monoclinic FeLiP2S6 (No. 5)
functional: r²SCAN+rVV10
atomic volume: 19.9 Å³ per atom

orthorhombic thionyl fluoride (SOF2) (No. 19)
functional: r²SCAN+D4
atomic volume: 15.4 Å³ per atom

tetragonal CrFeTlF6 (No. 119)
functional: PBE+U
atomic volume: 15.2 Å³ per atom

monoclinic PtNiHf2 (No. 11), no spin
functional: r2SCAN meta-GGA
atomic volume: 17.4 Å³ per atom

monoclinic TiTeI (No. 12)
functional: r²SCAN+rVV10
atomic volume: 30.2 Å³ per atom

SrCrSb (P4/nmm)
functional: r²SCAN+rVV10
atomic volume: 27.2 Å³ per atom

triclinic cadmium pyroborate (Cd2B2O5) (No. 2)
functional: r²SCANh
atomic volume: 11.6 Å³ per atom
observed: volume = 11.68 Å³/atom (293 K, diffraction)

tetragonal Fe2MnTa3 (No. 123)
functional: r2SCAN meta-GGA
atomic volume: 14.3 Å³ per atom

monoclinic antimony pentoxide (Sb2O5) (No. 15)
functional: r²SCAN+rVV10
atomic volume: 11.4 Å³ per atom
observed: volume = 11.37 Å³/atom (diffraction)

BaPb6Ti7O21 (P4mm)
functional: r²SCAN+rVV10
atomic volume: 12.6 Å³ per atom

orthorhombic VMg2N3 (No. 63)
functional: r2SCAN meta-GGA
atomic volume: 11.2 Å³ per atom

triclinic PbAs2S12 (No. 1)
functional: DFT (PBE)
atomic volume: 33.2 Å³ per atom